How well do first-principles methods describe Cs3MnCl5 (I4/mcm)?

### Density
| source | value | notes |
|---|---|---|
| expt. | 3.3 g/cm³ | Cs3CoCl5 type, X-ray density |
| r2SCAN+U+rVV10 | 3.44 g/cm³ | calculated |
| r2SCAN+rVV10 | 3.46 g/cm³ | calculated |
| PBE | 3.13 g/cm³ | calculated |
| r2SCAN+U | 3.28 g/cm³ | calculated |
| r2SCAN | 3.299 g/cm³ | calculated |

### Lattice constant c
| source | value | notes |
|---|---|---|
| expt. | 14.883 Å | single crystal, 298 K, single-crystal X-ray diffraction |
| r2SCAN | 14.87 Å | calculated |

### Lattice constant a
| source | value | notes |
|---|---|---|
| expt. | 9.175 Å | single crystal, 298 K, single-crystal X-ray diffraction |
| r2SCAN | 9.242 Å | calculated |